First-principles data

According to DD-RSH-CAM, tristrontium aluminate (I4/mmm) has a calculated band gap by DD-RSH-CAM of 5.33 eV. As measured, Sr3Al2O6 (Pa-3) has a band gap of 6.3 eV.

At the DFT-PBEsol level, the (110) surface plane of Heusler MgNi2In (Fm-3m) (no spin) shows a surface energy of 1.30 J/m2.

At the DFT-PBEsol level, β-cadmium diphosphide (P43212) shows a magnetic moment of 0.00 μB/atom.

At the DFT-r2SCAN level, As2 Mo1 V1 (Pmc21) shows a largest atomic moment of 1.31 μB, a magnetisation of 0.00 T, a size of the spin polarisation at Fermi level of 0.00 % and a lead of parallel spins over the best other order of -32 meV per magnetic atom.

According to DFT-r2SCAN, the (20-21) surface of CoRu3 (P63/mmc) has a work function of 4.95 eV.

According to DFT-r2SCAN, FeCu3Al4 (P4/mmm) has a spin polarisation of the current, negative for the minority spin of 0.00 %, a lowest plasma frequency of any direction of 2.41 eV, a highest plasma frequency of any direction of 5.53 eV, a resistivity times mean free path of 18.5 10⁻¹⁶ Ω m², a resistivity times mean free path, along the best axis of 14.0 10⁻¹⁶ Ω m² and a resistivity times mean free path, along the worst axis of 51.1 10⁻¹⁶ Ω m².

According to r²SCAN+rVV10, ZrNi3As2 (C2/m) has a volume of 13.7 Å³/atom.

At the r²SCAN+rVV10 level, the (210) surface plane of α-cesium fluorosulfinate (Pnma) shows a semilocal electron affinity of 1.43 eV and a semilocal ionisation energy of 6.35 eV.

At the DFT-r2SCAN level, CaLaCu3 (Cmcm) shows a density of 5.61 g/cm³, an energy above competing phases of 12 meV/atom, a cohesive energy of 3.69 eV/atom and a states at Fermi level of 0.59 per eV per atom.

According to DFT-r2SCAN, Ge4 Rh7 Y3 (C2/m) has a bulk modulus of 161 GPa.

At the DFT-r2SCAN level, Ga2 Ni2 Sr1 (I4/mmm) shows a bulk modulus of 61 GPa.

At the r²SCAN with the RPA's correction level, Al2 Ni1 Pt1 (P4/mmm) shows a mean energy of a set of vacancies with the RPA's correction of 0.70 eV.

At the DFT-r2SCAN level, a neutral Tm-site vacancy in Mg3 Ru1 Tm2 (P4/mmm) (Tm-rich) shows a formation energy of 3.07 eV.

At the r²SCAN+rVV10 level, In1 Pb6 Te8 (R-3) shows a bulk modulus of 23 GPa.

According to HSE06+D3, Bi3 S6 Sb1 (R3m) has a formation energy of -0.34 eV/atom.

According to the study of adsorption in BEEF-vdW (on RPBE's structures), the (001) surface plane of Fe2 Mn1 Sn3 (Cmmm) has a spread of the adsorption energy of COOH over BEEF-vdW's ensemble of 0.20 eV, a spread of the adsorption energy of COOH less that of HCOO over BEEF-vdW's ensemble of 0.25 eV and a spread of the adsorption energy of HCOO over BEEF-vdW's ensemble of 0.28 eV.

According to r²SCAN+rVV10, Cd(OH)Cl (P63mc) has a volume of 14.7 Å³/atom. Measurements on it find a volume of 14.87 Å³/atom (diffraction).

At the r²SCAN+rVV10 level, a neutral Se-site vacancy in Ge1 Sc2 Se1 (I41/amd) (Se-rich) shows a formation energy of 4.57 eV.

At the DFT-r2SCAN level, the (214) surface of Sc4AgIn3 (P4/mmm) shows a surface energy of 1.20 J/m2.

At the DFT-r2SCAN level, RbMnGaF6 (P312) shows a density of 3.54 g/cm³, an energy above competing phases of 11 meV/atom and a cohesive energy of 4.31 eV/atom.

According to r²SCAN+rVV10, the (10-10) surface plane of nickeline (nickel monoarsenide) (P63/mmc) (no spin) has a work function of 4.98 eV.

According to DFT-PBEsol, Cu4 Ge4 Zr3 (Immm) has a calculated band gap of 0.00 eV.

According to r²SCAN+D4, Au1 Ge1 Te1 (P-3m1) has a formation energy of 0.14 eV/atom.

According to DFT-HSE06, strontium aluminosilicate (P-3c1) has a calculated least direct gap of 6.57 eV.